Computed values

r2SCAN, of the electrons alone, at long wavelengths gives Li2MoO3S (Pmn21) a birefringence of 0.260 and a refractive index of 1.828.
r2SCAN predicts that CaIn2P2 (P63/mmc) has a hole mass in the lightest direction of 0.09 mₑ, a hole mass in the heaviest direction of 0.78 mₑ, a density-of-states mass of the holes of 0.38 mₑ, a holes' distance to the next band at their edge of 0.99 eV, a holes' least distance to the next band, among the states near their edge of 0.89 eV and a distance from the holes' edge to the other spin's of 0.00 eV.
strained cells' levels (r2SCAN, without spin-orbit coupling) predicts that Bi2Al4O9 (Pbam) (temperature: 300, bands: hse06, carriers: holes, doping: 19) has a holes' deformation potential of 1.0 eV.
r2SCAN predicts that YAl3C3 (P63/mmc) has a magnetic moment of 0.00 μB per atom.
r2SCAN+rVV10 gives Rb6Zn2Te7 (Cmmm) a volume of 40.3 Å³ per atom.
r2SCAN+rVV10 predicts that Mn3As2 (P-3m1) has a formation energy of -0.40 eV per atom.
r2SCAN, of the electrons alone predicts that CsPt2Se3 (R-3m) has a birefringence of 1.142 and a refractive index of 2.896.
r2SCAN+rVV10 predicts that PbFCl-type bismuth oxybromide has a density of 8.08 g/cm³, an energy above competing phases of -90 meV/atom and a cohesive energy of 3.59 eV/atom. In the lab, it shows a density of 8.082 g/cm³ (tetragonal, E0_1 type).
an independent-particle absorption spectrum (r2SCAN+rVV10, shifted to HSE06's gap) gives K2SnS3 (Cmc21) (gap: HSE06, wavelength: 589, thickness: 500) a computed height of the onset of absorption above the band gap of 0.24 eV, a spread of the onset of absorption between polarisations of 0.60 eV, an absorption coefficient at 589 nm of 0.00 per μm, a limiting solar efficiency of a film 500 nm thick of 9.1 %, a refractive index at 589 nm of 2.17 and a birefringence at 589 nm of 0.204.
r2SCAN with independent particles and HSE06's gap, where absorption reaches 1 per μm gives Sr2MgWN4 (I-4) (remark: by direct transitions alone, 0.05 eV above the indirect gap) a photon energy at which absorption reaches 1 per μm of 3.79 eV.
HSE06 gives scheelite-type NaBiMo2O8 (I-4) a computed band gap of 3.58 eV.
r2SCAN gives Li2AlGe (Fm-3m) a density of 3.12 g/cm³, a cohesive energy of 2.82 eV/atom and a states at Fermi level of 0.19 per eV per atom.
r2SCAN+rVV10 gives In3NbS2 (P-6m2) a density of 6.23 g/cm³, an energy above competing phases of 12 meV/atom, a cohesive energy of 4.17 eV/atom and a states at Fermi level of 0.32 per eV per atom.
r2SCAN gives matlockite (lead chlorofluoride) a volume of 20.4 Å³ per atom. In the lab, it shows a volume of 20.40 Å³/atom (diffraction).
phonons alone in r2SCAN, at 300 K gives ThCo2Be2 (I4/mmm) a mean free path of electrons at 300 K in r2SCAN of 7.0 nm.
r2SCAN gives silver thiophosphate (Ag3PS4) (Pmn21) a formation energy of -0.27 eV per atom.